| compound | space group | case | theory | remark | top optical phonon [cm⁻¹] | measured |
|---|---|---|---|---|---|---|
| NbSnPt$_{2}$Se$_{8}$ (niobium tin platinum selenide) | P2/m | - | rVV10 | without LO-TO splitting | 218 | - |
| delafossite copper gallium oxide | R$\bar{3}$m | at p = 10 GPa | PBEsol | without LO-TO splitting | 753 | CuGaO2 (rhombohedral delafossite, R-3m) at ambient pressure: highest zone-centre phonon = 729 cm⁻¹ (Raman spectroscopy) |
| hexagonal diamond silicon | P6$_{3}$/mmc | [1$\bar{1}$00], [0001] shear strain component = +3% | LDA | without LO-TO splitting | 508 | unstrained Si (4-layer polytype, P63/mmc): highest zone-centre phonon = 516 cm⁻¹ (powder, Raman at room temperature) |
| CGe$_{3}$ | R$\bar{3}$m | - | PET-OMat-S (machine-learned potential) | without LO-TO splitting | 648 | - |
| SrGa2B2N | I4/mmm | at 5 GPa | PBEsol | without LO-TO splitting | 1348 | - |
| YNi$_{4}$Si (yttrium nickel silicide) | Cmmm | - | HSE06 | without LO-TO splitting | 385 | - |
| copper metaborate | C2/c | - | r²SCAN | not the ground state; without LO-TO splitting | 1131 | - |
| Zr$_{3}$TiO (zirconium titanium oxide) | Pm$\bar{3}$m | - | SevenNet-l3i5 (machine-learned potential) | without LO-TO splitting | 276 | - |
| CsKNaSb (cesium potassium sodium antimonide) | P$\bar{3}$m1 | - | PET-OMat-S (machine-learned potential) | without LO-TO splitting | 139 | - |
| cadmium selenide | P4$_{2}$/mnm | [110], [001] shear strain component = +2.4% | WC | without LO-TO splitting | 206 | - |
| TiRh$_{2}$Zn intermetallic | P4/mmm | - | HSE06 | without LO-TO splitting | 305 | - |
| CsCd$_{2}$GaSe$_{4}$ (cesium cadmium gallium selenide) | I$\bar{4}$2m | - | r²SCAN+D3(BJ)-ATM | without LO-TO splitting | 252 | - |
| ordered Hf$_{0.5}$Zr$_{0.5}$ZnCuAl | P$\bar{4}$m2 | - | PBEsol | without LO-TO splitting | 277 | - |
| BiGaSb2S6 | R3m | - | rVV10 | without LO-TO splitting | 277 | - |
| In3GaSeS3 | Pm | -2% biaxial strain in the (001) plane | PBEsol | doubtful: it relaxed to a cell whose proportions differ from the given one's by over 8%; without LO-TO splitting | 325 | - |
| CrNi2 | Immm | on the lattice of MoNi2 | HSE06 | without LO-TO splitting | 232 | - |